First-principles data

DFT (LDA) run on S4SbV (P2/m, no. 10), free-standing 2D crystal, 2 layers (remark: doubtful) finished: calculated band gap = 0.0 eV
LDA+SOC run on bcc indium(001), 11.2 Å film finished: calculated band gap = 0.0 eV [measured: bulk In (I4/mmm): band gap = 0 eV (a metal, no gap)]
optB88-vdW run on MoSeTe (Pm, no. 6), free-standing 2D crystal, 1 layer finished: calculated band gap = 1.3 eV
LAK run on SbScSeTe2 (R3m, no. 160) finished: calculated band gap = 1.2 eV
hybrid DFT (HSE06) run on TiO2 (titanium dioxide), (001)-oriented film, about 14 Å thick finished: calculated band gap = 4.1 eV
DFT (r2SCAN) run on wurtzite magnesium telluride(10-10), 11.9 Å film finished: calculated band gap = 3.1 eV [measured: bulk MgTe (β, wurtzite, P63mc): band gap = 3.49 eV (direct)]
DFT-PBEsol run on Ni2AsBi (P-6m2), (11-20) surface, 3.8 Å film finished: calculated band gap = 0.0 eV
PBE+D3(BJ) run on AlAs2B3P2(11-20) (R3m, no. 160), 8.5 Å film finished: calculated band gap = 0.4 eV